Simulation summary

DD-RSH-CAM+SOC run on Y2BiSbS6 (space group Pm) finished: calculated smallest direct gap = 1.536 eV
DFT (LDA) run on Sr4As2O (space group #107) finished: calculated smallest direct gap = 1.077 eV
evGW0@r2SCAN run on YN (space group P63/mmc), +3% shear strain between [1-100] and [11-20] finished: calculated smallest direct gap = 1.999 eV [experimental value: unstrained YN (Fm-3m): smallest direct gap 1.45 eV (powder, optical absorption edge)]
GW (G0W0 from r2SCAN) run on InAlN2 (space group #156), biaxially strained by +1% in the (11-20) plane, cell otherwise fixed finished: calculated smallest direct gap = 2.010 eV [experimental value: Al0.5In0.5N (alloy, wurtzite, P63mc): optical gap 2.56 eV (film, sputtered on sapphire, degenerate n-type 10^20-10^21 cm-3, Burstein-Moss shifted)]
r2SCAN+rVV10 run on Ba2TiPdO6 (space group #225), in the Ba2ZrPdO6 lattice finished: calculated smallest direct gap = 0.610 eV
DFT (LDA) run on chalcopyrite ZnSiAs2 finished: calculated smallest direct gap = 0.956 eV [experimental value: smallest direct gap 2.13 eV (chalcopyrite, 298 K)]
HISS run on BeZn4S5 (space group #119), +2.4% biaxial strain parallel to (001) finished: calculated smallest direct gap = 4.260 eV, energy relative to the unstrained cell = 7.139 meV/atom, mean in-plane stress, positive in tension = 2.527 GPa
DFT-HSE06 run on BaSiO3 (space group #166), uniaxial strain ε = -3% along [1-100] finished: calculated smallest direct gap = 5.790 eV
evGW@r2SCAN run on ZnSn3O4 (space group Pmm2) finished: calculated smallest direct gap = 2.732 eV
DFT-PBEsol run on MgCdSSe (space group Pmm2) finished: calculated smallest direct gap = 1.560 eV
DFT-r2SCAN run on Al2PAs (space group R3m) finished: calculated smallest direct gap = 2.619 eV
GW (G0W0 from r2SCAN) run on MgZn3S4 (space group #115) finished: calculated smallest direct gap = 3.933 eV [experimental value: Zn0.75Mg0.25S (alloy, P63mc): band gap 3.95 eV (film, 300 K, optical transmission)]
HSEsol run on MgCdO2 (space group #59) finished: calculated smallest direct gap = 3.009 eV
DFT-HSE06 run on Li2MgSnSe3S (space group #1) finished: calculated smallest direct gap = 2.994 eV
rVV10 run on InGa3N4 (space group #160), +1.5% shear, axes [1-100] and [11-20] finished: calculated smallest direct gap = 0.490 eV [experimental value: InGa3N4 (alloy, P63mc): band gap 2.55 eV (film, 105 nm, 295 K, optical transmission)]
HSE03 run on KCuTe (space group #63) (remark: doubtful: it relaxed to a cell whose proportions differ from the given one's by over 8%) finished: calculated smallest direct gap = 2.924 eV, hole mass (harmonic mean over directions) = 1.075 m_e
DD-r2SCANH run on CaTlSbBr2Cl4 (space group #5), uniaxial strain ε = +1.5% along [001] finished: calculated smallest direct gap = 4.952 eV
DFT (LDA) run on YOI (space group R-3m) finished: calculated smallest direct gap = 2.236 eV
DFT-HSE06 run on Sn5Se3Te2 (space group #12), in the Pb5Se3Te2 lattice finished: calculated smallest direct gap = 0.248 eV
DFT-HSE06 run on SrCaSSe (space group #160) finished: calculated smallest direct gap = 3.891 eV
DD-r2SCANH run on CuAu-ordered GaAlAs2 (space group #115), -2.25% biaxial strain parallel to (100) finished: calculated smallest direct gap = 1.760 eV
DSH run on HfSi5C6 (space group #146), -1.5% biaxial strain parallel to (0001) finished: calculated smallest direct gap = 3.168 eV
HSE12 run on SrBaSi (space group #131) finished: calculated smallest direct gap = 0.398 eV
PBEsol+D3 run on SrMgO2 (space group #152) finished: calculated smallest direct gap = 3.388 eV
DFT-HSE06 run on Zn3In2O6 (space group #160), +3% biaxial strain parallel to (0001) finished: calculated smallest direct gap = 2.212 eV, energy relative to the unstrained cell = 19.88 meV/atom, mean in-plane stress, positive in tension = 7.814 GPa [experimental value: unstrained Zn3In2O6 (lamellar, wurtzite-type ZnO slabs interspersed with InO3 lamella, R-3m): band gap 2.6 eV]
DFT (LDA) run on CdMg3S3Se (space group #160) finished: calculated smallest direct gap = 2.098 eV
DFT-HSE06 run on AlBP2 (space group #160), 1.5 GPa finished: calculated smallest direct gap = 2.432 eV
r2SCAN+D3(BJ) run on SrBi2O4 (space group #12) finished: calculated smallest direct gap = 3.210 eV
mTASK run on KMg4P3 (space group R-3m) finished: calculated smallest direct gap = 3.085 eV
HSEsol run on NaNO2 (space group Amm2) finished: calculated smallest direct gap = 3.211 eV [experimental value: NaNO2 (Imm2): optical gap 3.14 eV (293.15 K, optical absorption edge)]
DFT-HSE06 run on Ga4Al2As5Sb (space group #156) finished: calculated smallest direct gap = 0.722 eV
optB88-vdW run on HfSn2S3Se3 (space group #156) finished: calculated smallest direct gap = 1.153 eV